Simulation summary

compound; space group; expt.; method; V/N [Å³/atom]
Pd2Pt2SiGe3; Pm; -; MACE-MPA-0 (machine-learned potential); 16
ordered AlAs0.5Sb0.5; Pmm2, No. 25; -; r2SCAN; 26
B2NAs; P3m1, No. 156; -; LDA; 9
Nb2YLaO8; C2, No. 5; -; MACE-MPA-0 (machine-learned potential); 14
ordered Hf0.25Zr0.5Ti0.25O2; Cmmm, No. 65; -; PBE; 12
Sr2TiSnO6; I4/m; -; PBEsol; 12
Fe2Ni4LiZnAl4; Pm; -; PBE; 12
vacancy-ordered double perovskite PtK2Br6; Fm-3m, No. 225; volume 30.80 Å³/atom (diffraction); PBE; 32
ordered Sn0.5Ge0.5; F-43m, No. 216; -; MACE-MPA-0 (machine-learned potential); 28
Sb4Se5S; Pmn21; -; PBE+D3(BJ); 26
Ga4NAs3; I-42m, No. 121; -; SevenNet-0 (machine-learned potential); 20
Ni; Fm-3m; volume 10.94 Å³/atom (293 K, diffraction); MACE-MPA-0 (machine-learned potential); 11
Cs2Pb2Cl3Br3; Amm2; -; PET-MAD-S 1.6 (machine-learned potential); 38
ε-SnCu3; Pmmn, No. 59; volume 14.05 Å³/atom (diffraction); PBEsol; 14
ordered Mg0.5Cd0.5PbO2; I4mm, No. 107; -; r2SCAN+rVV10; 18
AgGaSeTe; Cm; -; PET-OMAD-S (machine-learned potential); 22